First-principles data

We ran PBE on InFe2GaO6 (P-3m1, No. 164) (+0.75% equibiaxial strain in (10-10)) and found that its magnetization M is 0.85 μ_B/atom.
When TiVO4 (P21/c, No. 14) (+1% equibiaxial strain in (001)) is calculated with LDA, the magnetization M is 0.16 μ_B/atom.
When Mn2Co4GeSb (R-3m, No. 166) is calculated with PBE, the magnetization M is 1.37 μ_B/atom.
We ran LAK on FeCl2 (P42/mnm, No. 136) (remark: not the ground state) and found that its magnetization M is 1.33 μ_B/atom. When FeCl2 (R-3m) is measured, the saturation moment per atom is 1.467 μB (single crystal, in a saturating field, 4.2 K, saturation magnetisation above the metamagnetic transition).